| formula | space group | case | theory | remark | result | measured |
|---|---|---|---|---|---|---|
| Ag2PbGeTe4 | Ama2 | -1.6% biaxial strain in the (001) plane | optB88-vdW | - | hole effective mass (harmonic mean over directions) 0.226 m_e | - |
| copper aluminum chromium sulfide (CuAlCr4S8) | No. 216 | +1% [111] uniaxial strain | DFT (PBE) | - | lattice parameter a 9.977 Å; ρ 3.712 g cm⁻³; average nearest-neighbour interatomic distance 2.324 Å; minimum distance from Al to its nearest neighbors 2.296 Å; longest Al bond length in the first coordination shell 2.305 Å; mean strain normal to the load axis -0.273 % | unstrained CuAlCr4S8 (cubic breathing pyrochlore (A-site ordered spinel), F-43m): a = 9.903 Å (25 K, powder XRD) |
| WSSe | - | sheet | DFT (LDA) | - | formation energy from the elements -0.78 eV/atom | - |
| wurtzite InN | P63mc | +1.5% biaxial strain in the (0001) plane | DFT (PBE) | - | strain energy per atom 4.847 meV/atom; direction-averaged in-plane stress σip (positive for tension) 3.429 GPa | - |
| TiNbRu4NiAl3 | No. 38 | - | PET-OMat-S (machine-learned potential) | - | bulk modulus B 195 GPa | - |
| Tm-Mn-Co-In compound Tm9Mn6CoIn14 | No. 225 | - | DFT (PBE) | - | formation energy from the elements -0.14 eV/atom | - |
| thortveitite-type Mg2As2O7 | - | - | PET-OMat-S (machine-learned potential) | - | softest optical mode frequency at q = 0 (negative if unstable) -97.82 cm⁻¹ | - |
| platinum selenide (PtSe) | No. 194 | - | SCAN | - | N(E) within ~0.2 eV of EF 0.518 states/eV per atom | - |
| Pt2NBr | P-4m2 | - | MACE-MPA-0 (machine-learned potential) | doubtful: it relaxed to a cell whose proportions differ from the given one's by over 8% | volume 17.4 Å3/atom | - |
| zinc blende InP | No. 216 | - | DFT (LDA) | - | volume 24.7 Å3/atom | volume = 25.41 Å³/atom (diffraction) |
| Sn7ZnO8 | Pmm2 | - | HSE06@PBE | - | computed minimum vertical band gap 1.910 eV | - |
| β-SiC | - | - | DFT (r2SCAN) | - | computed energy gap 1.73 eV | band gap = 2.36 eV (3C, approximate) |
| GeSiO4 | Cmmm | +0.5% uniaxial strain along [100] | GW (G0W0 from PBE) | - | computed energy gap 5.02 eV | - |
| M'-type GdTaO4 | - | (100)-plane biaxial strain: +3% | SevenNet-l3i5 (machine-learned potential) | - | strain energy per atom 14.95 meV/atom; direction-averaged in-plane stress σip (positive for tension) 5.632 GPa | - |
| platinum titanium silicide (PtTiSi2) | No. 31 | - | DFT (PBE) | - | volume 15.5 Å3/atom | - |
| cubic SrSnO3 | Pm-3m | - | GW (G0W0 from PBE) | - | computed energy gap 3.09 eV | SrSnO3 (Pnma): band gap = 4.0 eV (approximate value) |
| Fe-Co-Pt compound Fe2Co3Pt3 | No. 69 | - | MACE-MPA-0 (machine-learned potential) | without LO-TO splitting | ω_max(Γ) 233 cm⁻¹ | - |
| yttrium tantalum oxide (Y3TaO7) | No. 63 | - | DFT (r2SCAN) | doubtful: it includes the strain energy of another functional's geometry | relative energy E_rel (reference: C2221 structure) 2.19 meV/atom | - |
| lead lanthanum hafnium oxide (PbLa2HfO6) | No. 14 | - | MACE-MPA-0 (machine-learned potential) | - | Hill-averaged shear modulus GH 46.07 GPa; Young's modulus E in the Hill approximation 122.1 GPa; Poisson's ratio (Voigt–Reuss–Hill average) 0.325; longitudinal wave velocity of the polycrystalline aggregate 4.746 km s⁻¹; polycrystalline transverse sound velocity 2.417 km s⁻¹; θD^el 320.1 K | - |
| gallium aluminum nitride (GaAl2N3) | No. 156 | - | GW (G0W0 from PBE) | - | computed minimum vertical band gap 4.143 eV | GaAl2N3 (alloy, P63mc): band gap = 4.87 eV (film, optical transmittance and reflectance) |
| KRbFBr | No. 47 | pressurized to 1 GPa | DFT (LDA) | - | computed energy gap 4.59 eV | - |
| SbTaAs2F2 | No. 187 | - | rev-vdW-DF2 | - | volume 18.1 Å3/atom | - |
| AuNiO2 | P-4m2 | - | PET-OMat-S (machine-learned potential) | - | bulk modulus B 100 GPa | - |
| hafnium niobium oxide (HfNbO4) | No. 115 | - | SevenNet-0 (machine-learned potential) | - | volume 11.2 Å3/atom | - |